Calculated properties

Calculations on GaAlSbAs [Pc] (2 + 2 superlattice) with PET-OMAD-S (machine-learned potential) yield a volume per atom of 25.7 A^3/atom. Measurements on Sb1 Ta3 (Pm-3n) find a volume of 18.24 Å³/atom (diffraction). With PET-OMat-S (machine-learned potential), we obtain for cubic Sb1 Ta3 [Pm3̄n] a volume per atom of 18.7 A^3/atom. Calculations on monoclinic Ge2 In3 Mg3 [Pm] with RPBE yield a volume per atom of 24.1 A^3/atom. With SevenNet-0 (machine-learned potential), we obtain for Na2TaNbO6 [R3] a volume per atom of 12.4 A^3/atom. Calculations on GaAlAs2 [Cm] with PBEsol yield a volume per atom of 22.8 A^3/atom. Calculations on rhombohedral ordered Ba₀.₅Sr₀.₅CaNCl [R3m] (superlattice, 1/1 stacking) with r2SCAN+rVV10 yield a volume per atom of 21.6 A^3/atom. With PBEsol, we obtain for monoclinic Ag1 Cu1 Pd1 Sn1 [Pm] (superlattice, 1/1 stacking) a volume per atom of 15.9 A^3/atom. Experiment gives Ca (Fm-3m) a volume of 43.63 Å³/atom (299 K, diffraction). With PBE+D3, we obtain for α-calcium metal a volume per atom of 41.4 A^3/atom. With MACE-MPA-0+D3(BJ) (machine-learned potential), we obtain for trigonal ordered W₀.₅Mo₀.₅Se₀.₅S₀.₅Te [P3m1] (superlattice, 2/2 stacking) a volume per atom of 21.6 A^3/atom. Calculations on orthorhombic As3 Ga2 In4 Sb3 [Pmn2₁] (superlattice, 2/2 stacking) with PET-OMat-S (machine-learned potential) yield a volume per atom of 30.8 A^3/atom. With LDA, we obtain for trigonal Au1 Ni1 Pd1 Sn1 [P3m1] a volume per atom of 17.2 A^3/atom. With r2SCAN, we obtain for hexagonal Mo1 N2 Zr1 [P6̄m2] a volume per atom of 12.8 A^3/atom. Calculations on orthorhombic ordered WHf₀.₅Ti₀.₅O₄ [Pmmm] (superlattice, 1/1 stacking) with PBE yield a volume per atom of 11.7 A^3/atom. Calculations on Co6AgIr [P-3m1] (2 + 2 superlattice) with PBE yield a volume per atom of 12.2 A^3/atom. With PBEsol, we obtain for Mg2ZnCuO4 [P-6m2] (1 + 1 superlattice) a volume per atom of 11.0 A^3/atom. Calculations on KAgTa2O6 [P4/mmm] (1 + 1 superlattice) with MACE-MPA-0 (machine-learned potential) yield a volume per atom of 13.0 A^3/atom. Calculations on Hf2NbWO8 [P1] (2 + 2 superlattice) with PBE yield a volume per atom of 11.2 A^3/atom. In the lab, Ca2N (R-3m) shows a volume of 24.02 Å³/atom (298 K, diffraction). With r2SCAN, we obtain for rhombohedral calcium subnitride [R3̄m] a volume per atom of 24.1 A^3/atom. Calculations on trigonal ordered Cd₀.₂₅Zn₀.₇₅S₀.₅Te₀.₅ [P3m1] with LDA yield a volume per atom of 23.9 A^3/atom. With PBE, we obtain for orthorhombic Na1 Sb1 Se2 [Pmmn] a volume per atom of 26.3 A^3/atom. Calculations on HfZrPd2Sn2 [P-4m2] (1 + 1 superlattice) with PET-OMat-S (machine-learned potential) yield a volume per atom of 21.6 A^3/atom. Calculations on trigonal Nb1 S3 Te1 W1 [P3m1] (superlattice, 2/2 stacking) with rev-vdW-DF2 yield a volume per atom of 20.2 A^3/atom. Calculations on 3R-MoSSe with PBE+D3(BJ) yield a volume per atom of 18.3 A^3/atom. Calculations on orthorhombic Co1 Ge1 Ni1 Si1 [Pmm2] with PBEsol yield a volume per atom of 11.8 A^3/atom. With LAK, we obtain for TaVNb2C2N2 [Pm] (2 + 2 superlattice) a volume per atom of 10.9 A^3/atom. Calculations on tetragonal ordered MgSe₀.₅S₀.₅ [P4/nmm] (superlattice, 4/4 stacking) with PBEsol yield a volume per atom of 18.8 A^3/atom. Calculations on tetragonal ordered BaTe₀.₅Se₀.₅ [P4/mmm] (superlattice, 1/1 stacking) with PBEsol yield a volume per atom of 39.0 A^3/atom. Calculations on InGaAl2N4 [P3m1] (2 + 2 superlattice) with PBEsol yield a volume per atom of 11.9 A^3/atom. With PBEsol, we obtain for cubic Be1 Fe1 Ni1 Si1 [F4̄3m] a volume per atom of 9.6 A^3/atom. With PET-OMat-S (machine-learned potential), we obtain for monoclinic As1 Ga1 In2 P1 Sb1 [Pm] (superlattice, 1/1 stacking) a volume per atom of 28.8 A^3/atom. Calculations on orthorhombic scandium orthoniobate [Cmmm] with MACE-MPA-0 (machine-learned potential) yield a volume per atom of 12.3 A^3/atom. With PBEsol, we obtain for tetragonal ordered Ga₀.₅Al₀.₅P [P4̄m2] a volume per atom of 20.3 A^3/atom.